Formula & Symmetry & System & Functional & Remark & Result & observed \\
\hline
Sn3Se4S2 & - & sheet, -2% uniaxial strain in its plane, at right angles to a shortest lattice vector & DFT (PBE) & - & me* 0.35 m_0 & - \\
cubic boron arsenide & F-43m & - & DFT-LDA & - & volume 13.4 Å3/atom & volume 13.63 Å³/atom (diffraction) \\
Hf2Pt3Se10 & P-3m1 & - & DFT (PBE) & doubtful: it includes the strain energy of another functional's geometry & ΔEf -0.76 eV/atom & - \\
WSi2 & Fm-3m & - & DFT-LDA & doubtful: it includes the strain energy of another functional's geometry & energy relative to the MoSi2-type phase 903.7 meV/atom & - \\